DFT results

According to TASK, InAl₃As₃N (Pm) has a density of states within about 0.2 eV of the Fermi level of 0.032 states/eV per atom. According to DFT-PBEsol, ZrVCu2Ge4 (P4mm) has a density of states within about 0.2 eV of the Fermi level of 0.288 states/eV per atom, a shear modulus (Hill average) of 85.15 GPa, a Young's modulus (Hill average) of 211.8 GPa, an elastic constant C11 of 233.3 GPa, an elastic constant C12 of 98.09 GPa and an elastic constant C13 of 92.89 GPa. At the MS-B86bl level, ZrV₂N (P4/nmm) (in the ZrTa₂N lattice) shows a density of states within about 0.2 eV of the Fermi level of 0.932 states/eV per atom. At the PBEsol+U+SOC level, YIr2Ga2 (I4/mmm) shows a density of states within about 0.2 eV of the Fermi level of 0.497 states/eV per atom. According to DFT-HSE06, Ta₈Al (I4/mmm) ((001) plane strained biaxially by +1%) has a density of states within about 0.2 eV of the Fermi level of 0.765 states/eV per atom, an energy relative to the unstrained cell of 2.519 meV/atom and a mean in-plane stress, positive in tension of 1.936 GPa. According to DFT-PBEsol, Sr₂ZnGa₃ (Cm) has a density of states within about 0.2 eV of the Fermi level of 0.375 states/eV per atom, a shear modulus (Hill average) of 34.85 GPa, a Young's modulus (Hill average) of 83.90 GPa, a Drude plasma energy (mean over directions) of 3.394 eV, a resistivity times mean free path, ρλ (mean over directions) of 24.08 10⁻¹⁶ Ω m² and a Poisson's ratio (Hill average) of 0.204. At the DFT (LDA) level, CaScAs (P4/nmm) shows a density of states within about 0.2 eV of the Fermi level of 1.054 states/eV per atom. According to HISS, Mg₅PdSn (P4/mmm) has a density of states within about 0.2 eV of the Fermi level of 0.240 states/eV per atom. At the optB88-vdW level, C54 titanium digermanide shows a density of states within about 0.2 eV of the Fermi level of 0.385 states/eV per atom. According to r2SCAN+D3(BJ), CaYC₄ (Cmmm) (uniaxial strain ε = +3% along [001]) has a density of states within about 0.2 eV of the Fermi level of 0.147 states/eV per atom, an energy relative to the unstrained cell of 6.256 meV/atom and a uniaxial stress, positive in tension of 4.332 GPa. According to optB88-vdW, Mo3In (P4/mmm) has a density of states within about 0.2 eV of the Fermi level of 0.677 states/eV per atom, a mean Fermi velocity of 3.220 10⁵ m/s, a shear modulus (Hill average) of 67.21 GPa, a Young's modulus (Hill average) of 177.4 GPa, an elastic constant C11 of 231.4 GPa and an elastic constant C12 of 151.7 GPa. At the DFT-r2SCAN level, Sr₂Mn₃As₂O₂ (I-4m2) (in the Ba₂Mn₃As₂O₂ lattice) shows a density of states within about 0.2 eV of the Fermi level of 0.213 states/eV per atom, a spin polarisation near the Fermi level of -18.06 % and a largest spin moment on one atom of 4.167 μB. Measurements on unstrained Sr2Mn3As2O2 (I4/mmm) find an ordered moment of 3.4 μB (for Mn, 4 K, neutron powder diffraction). At the DFT-r2SCAN level, WHfNbO₆ (P312) shows a density of states within about 0.2 eV of the Fermi level of 0.795 states/eV per atom. According to SCAN, Ba2CuSi (R3m) (on the lattice of Ba2PtSi) has a density of states within about 0.2 eV of the Fermi level of 0.668 states/eV per atom and a mean Fermi velocity of 3.195 10⁵ m/s. According to WC, VRuCoSi₃ (R3m) has a density of states within about 0.2 eV of the Fermi level of 0.671 states/eV per atom. At the DFT (LDA) level, CuAl₅ (Pmmm) (in the AgAl₅ lattice) shows a density of states within about 0.2 eV of the Fermi level of 0.355 states/eV per atom.